Calculated properties

Compound & Space group & Case & Functional & Remark & Result & observed \\
\hline
MoCrCa$_2$O$_8$ & I-4m2 & - & MACE-MPA-0 (machine-learned potential) & - & polycrystalline shear modulus in the Voigt-Reuss-Hill approximation 24.39 GPa; aggregate Young's modulus Y (VRH) 65.45 GPa; maximum zone-centre phonon frequency ω$_{max}$ of the modelled cell 899.0 cm-1; excess enthalpy over a mechanical mixture of I41/amd CaCrO$_4$ and I41/amd CaMoO$_4$ 1.870 meV per atom; Poisson's ratio from the Hill-averaged bulk and shear moduli 0.342; isotropic aggregate V$_P$ 5.547 km/s & - \\
ordered Cd$_{0.2}$Hg$_{0.8}$S & I-4m2 & - & HSEsol & - & calculated maximum bandgap in the neighbourhood of the Fermi energy 0.596 eV; calculated occupied-unoccupied gap 0.596 eV & - \\
TiTaO4 & I41md & (110) surface, 9.5 Å film & PBEsol & - & surface formation energy 1.01 J/m2 & - \\
boron nitride & - & (110)-oriented slab, about 9 Å thick & PBE & - & electron affinity (EA) 4.35 eV & - \\
MoHfN$_2$ & P-6m2 & neutral molybdenum vacancy (VMo), 32-atom cell, from the pure elements & RPBE & doubtful: it includes the strain energy of another functional's geometry & ΔE$_f$ -0.54 eV & - \\
Nb$_5$TaN$_6$ & Cm & molybdenum substitutional on niobium (MoNb) (site 1 of 5), 1 in 15 & r2SCAN & - & density of states within about 0.4 eV of the Fermi energy 0.152 states/eV per atom & - \\
zinc-blende GaAs & F-43m & - & PBEsol & - & cell volume per atom 23.2 Å³/atom & volume 22.59 Å³/atom (diffraction) \\
ordered Na$_{0.5}$Li$_{0.5}$Cl & R-3m & (11-20) surface plane, 11.3 Å film & PBEsol & - & nearest-neighbor distance averaged over all atoms 2.495 Å; slab thickness d between the centres of the outermost atoms 9.524 Å; minimum interatomic distance 2.338 Å & - \\
Li$_3$Na$_3$Cl$_4$I$_2$ & P2/m & - & PBEsol & - & cell volume per atom 22.4 Å³/atom & - \\
Au2AgSn & P-6m2 & - & PBEsol & - & lattice parameter a 4.215 Å; cell length c 5.495 Å; ρ$_{calc}$ 12.19 g/cm³; nearest-neighbor distance averaged over all atoms 2.752 Å; minimum interatomic distance 2.710 Å & - \\
In$_4$CuAg & I422 & - & PBE & - & calculated energy band gap 0.00 eV & - \\
HfSSe & - & Bi substituting for Hf in a sheet, 25% Bi & PBEsol & doubtful & electron work function 5.93 eV & - \\